Calculated properties

## Hf5Y4N10 (C2/m, no. 12)
r²SCAN results
compression modulus: 202 GPa

## Mg3WO6 (R3)
HSE results
remark: without LO-TO splitting
maximum zone-center phonon frequency (no LO-TO splitting): 841 1/cm

## ZnHoPO (P6_3mc, no. 186)
r²SCAN results
ΔHf: -2.1 eV per atom

## Sc4Sr3O9 (R3, no. 146)
HSE results
calculated minimum vertical gap between the valence and conduction bands: 5.11 eV

## RbNa2Cu3P2 (R-3m)
DD-r²SCANH with spin-orbit coupling results
calculated electronic band gap: 1.2 eV

## Zn3BaO4 (Ama2, no. 40)
r²SCAN+rVV10 results
ΔHf: -1.9 eV per atom

## ZnBi2O4 (P4_2/mbc, no. 135)
HSE results
calculated minimum vertical gap between the valence and conduction bands: 3.58 eV

## matlockite-type NdOCl
r²SCAN+rVV10 results
average volume per atom: 18 Å³ per atom
measured: volume 18.25 Å³/atom (diffraction)

## Mg15AgO16 (I4/mmm, no. 139)
r²SCAN results
remark: the magnetic order is undecided
magnetic moment: 0.0 μB per atom

## Ca4Al2Sb2Te3 (P63/mmc)
r²SCAN+rVV10 results
magnetic moment: 0.0 μB per atom

## Nb3Mg2Pb4SbO20 (Pc, no. 7)
r²SCAN results
D_calc: 7.26 g/cm3
E_hull (compound itself excluded from the hull): 23 meV/atom
crystal binding energy relative to isolated atoms: 5.09 eV per atom

## Mo3Ge2Si4 (Immm, no. 71), (130) facet
r²SCAN results
E_surf: 2.1 J/m^2

## Sn11Ni11Nb9 (C2, no. 5)
r²SCAN results
average volume per atom: 19 Å³ per atom

## Ga2PtRu (Fm-3m, no. 225)
r²SCAN results
calculated electronic band gap: 0.0 eV

## Fe2TmSi2 (I4/mmm, no. 139)
r²SCAN results
remark: 4f levels left out
calculated electronic band gap: 0.0 eV

## Mo15HoC8 (P1, no. 1)
r²SCAN results
ΔHf: -0.1 eV per atom